Calculated properties

[PBE] cubic SrNbO3, -1% [110] uniaxial strain (remark: without LO-TO splitting): maximum zone-center phonon frequency (no LO-TO splitting) = 593 1/cm
[PBEsol] cubic ZnMn2S4 [Fd-3m]: lattice parameter a = 9.634 Å, mass per unit volume = 4.509 g/cm3, mean nearest-neighbour distance = 2.287 Å
[PBE] rhombohedral Al4C3 [R-3m], +2% axial strain along [0001] at fixed cross-section: mean nearest-neighbour distance = 1.994 Å, shortest bond length from C to its first coordination sphere = 1.957 Å, maximum first-shell bond length around carbon = 2.237 Å
[PBEsol] orthorhombic Sc3TaO7 [C222_1], (010) in-plane biaxial strain of +1.6%: average volume per atom = 11.8 Å^3/atom
[PBE+D3(BJ)] monoclinic InSbS3 [C2/m]: mass per unit volume = 4.866 g/cm3, mean nearest-neighbour distance = 2.630 Å, lattice parameter a = 17.94 Å, lattice constant b = 3.838 Å, lattice constant c = 6.649 Å, interaxial angle β in the conventional cell = 97.15 degrees
[HSE06@PBE] hexagonal WMoSe2Te2 [P-6m2] (remark: doubtful: the step to a band edge, which was taken from another method's bands, may not hold here): calculated minimum direct energy gap = 1.314 eV
[PBE] trigonal K2NaCl3 [P-3m1], ordered P-3m1 structure with 17% unlike-atom pairs: average volume per atom = 29.1 Å^3/atom
[r2SCAN+rVV10] 1T-TiSe2 [P-3m1], ε_biax = -3.6% in the (0001) plane, all other strains zero: lowest optical-branch frequency at the BZ center (negative for an imaginary mode) = 146.6 1/cm
[PBEsol] HfN [P-6m2]: mass per unit volume = 13.73 g/cm3, mean nearest-neighbour distance = 2.276 Å, lattice parameter a = 3.060 Å, lattice constant c = 2.872 Å, min. NN distance for Hf = 2.276 Å; vs measured: HfN (Fm-3m): density = 14 g/cm³
[HSE06] zincblende InAs, (001) in-plane biaxial strain of -1.5%: calculated minimum direct energy gap = 0.456 eV; vs measured: unstrained InAs (cubic, F-43m): band gap = 0.36 eV (300 K)
[PET-OMat-S (machine-learned potential)] orthorhombic AuZnGa4 [Pmn2_1] (remark: without LO-TO splitting): maximum zone-center phonon frequency (no LO-TO splitting) = 186 1/cm
[PBE] α-Al2O3: formation energy = -2.98 eV/atom; vs measured: formation enthalpy = -1675.7 kJ/mol (rhombohedral, 298 K)
[PBEsol] Ge5SiN8 [R-3m], -0.8% biaxial strain in the (0001) plane: strain energy = 2.511 meV per atom, average in-plane stress (σ_xx + σ_yy)/2 (tensile > 0) = -5.210 GPa
[r2SCAN] orthorhombic Al4PAs3 [Amm2]: electron effective mass m* = 0.30 m_e
[LDA] graphite (C) [P6_3/mmc]: average volume per atom = 8.5 Å^3/atom; vs measured: volume = 8.82 Å³/atom (diffraction)
[PET-OMAD-S (machine-learned potential)] Zr3Nb2Al3 [P63/mcm]: elastic stiffness c44 = 44.50 GPa, ν (Hill average) = 0.323, polycrystalline longitudinal elastic wave velocity v_l = 5.336 km s⁻¹, isotropic aggregate V_S = 2.731 km s⁻¹, θ_D from elastic constants = 342.5 K
[PBE+D3(BJ)] orthorhombic HfGe2TiO8 [Pmm2], +3% axial strain along [010] at fixed cross-section: strain energy = 6.109 meV per atom, uniaxial tensile stress (negative in compression) = 6.151 GPa
[r2SCAN+rVV10] murashkoite (FeP) (remark: doubtful): mean density of states in a window of roughly ±0.2 eV centred on E_F = 0.099 states/eV per atom
[PBEsol] rhombohedral TaNb3VN5 [R3m], at a pressure of 8 GPa: average volume per atom = 9.9 Å^3/atom
[r2SCAN] tetragonal HfTiO4 [P-4m2]: formation energy = -3.43 eV/atom; vs measured: HfTiO4 (orthorhombic alpha-PbO2 type, disordered, Pbcn): formation enthalpy = -2034 kJ/mol (powder, 298 K, oxide-melt solution calorimetry with tabulated oxide enthalpies)
[BLYP] MgNiCo4O8 [F-43m]: magnetic moment per atom = 0.14 μB/atom
[PBEsol] β-SbO2 [C2/c], -0.8% [001] uniaxial strain: maximum first-shell bond length around antimony = 2.204 Å, avg. transverse strain ε_T = 0.125 %
[PET-OMAD-S (machine-learned potential)] monoclinic Co3NiSi8 [C2/m], +1% [010] uniaxial strain: average volume per atom = 12.6 Å^3/atom
[LDA] SbZn3 [Pm-3m], on the lattice of TiZn3: mean density of states in a window of roughly ±0.2 eV centred on E_F = 0.289 states/eV per atom